DFT results

Compound	Symmetry	Case	measured	Theory	Remark	Result
4Hb-tantalum disulfide	-	rhodium substituting for tantalum (site 1 of 2), 1 in 12	-	rMS-RPBEl	-	density of states within about 0.4 eV of the Fermi energy 0.476 states/eV per atom
Bi₂O₂ClBr	P4mm	hafnium substituting for bismuth (site 2 of 2), 1 in 8	-	DFT-LDA	-	substitution energy E_sub -3.6 eV
titanium niobium carbide TiNb₄C₄	I4/m	silicon substituting for carbon, 1 in 16	-	r2SCAN+D3(BJ)-ATM	-	substitution energy E_sub 3.3 eV
Ti2Pt3Zn2	R-3m	-	-	HSE06 hybrid DFT	-	density of states within about 0.4 eV of the Fermi energy 0.388 states/eV per atom
B-tantalum pentoxide	-	iridium substituting for tantalum, 25% Ir	-	r2SCAN meta-GGA	-	net μ_spin per cell 2 Bohr magnetons
rubidium thallium cadmium selenide RbTlCdSe₂	C2/m	lead substituting for thallium, 16.7% Pb	-	HSE06 hybrid DFT	-	theoretical width of the largest electronic gap close to E_F 1.714 eV; theoretical occupied-unoccupied gap 0.000 eV
ScIr2Ga4	R-3m	-	-	vdW-DF2	-	density of states within about 0.4 eV of the Fermi energy 0.469 states/eV per atom
calcium molybdenum oxide Ca₆MoO₈	Fm-3m	neutral missing oxygen atom (6-fold site), 30-atom cell, from the pure elements	-	GAM	doubtful: it includes the strain energy of another functional's geometry	ΔE_f 6.4 eV
yttrium bismuth telluride Y₂BiTe	R-3m	neutral missing tellurium atom, 28-atom cell	-	r2SCAN meta-GGA	-	mean outward displacement of first-shell atoms from the defect site -0.050 Å; maximum host-atom displacement 0.056 Å
MgCu₄Bi intermetallic	F-43m	arsenic substituting for bismuth, 1 in 4	-	SG4	-	density of states within about 0.4 eV of the Fermi energy 0.328 states/eV per atom
Ti₅In intermetallic	P-62m	neutral missing titanium atom (next to 2 In and 10 Ti), 36-atom cell, In-rich	-	PET-OMAD-S (machine-learned potential)	-	ΔE_f 1.9 eV
yttrium disilicide	P6/mmm	rhenium substituting for yttrium, 12.5% Re	-	HSE06 hybrid DFT	-	density of states within about 0.4 eV of the Fermi energy 0.320 states/eV per atom
Mg₃Y₃CuZn₂ intermetallic	P-62m	(10-10) facet, 6.4 Å film	-	HISS	-	theoretical E_gap 0.0 eV
LaRhSn₂ intermetallic	Cmcm	(001) facet, 4.6 Å film	-	r2SCAN meta-GGA	-	nearest-neighbor distance averaged over all atoms 2.770 Å; extent of the slab's atomic coordinates along the surface normal 3.216 Å; shortest interatomic distance d_min 2.621 Å
Y6BiP2Te3	P-1	neutral Y vacancy (next to 1 Bi, 2 P and 3 Te), 36-atom cell, from the pure elements	-	r2SCAN+SOC	doubtful: it includes the strain energy of another functional's geometry	ΔE_f 2.6 eV
yttrium indium oxide	P6₃cm	niobium substituting for indium, 1 in 6	undoped YInO3 (P63cm): band gap 3.8 eV (powder, diffuse reflectance edge)	GGA-PBEsol	-	theoretical width of the largest electronic gap close to E_F 1.581 eV; theoretical occupied-unoccupied gap 0.472 eV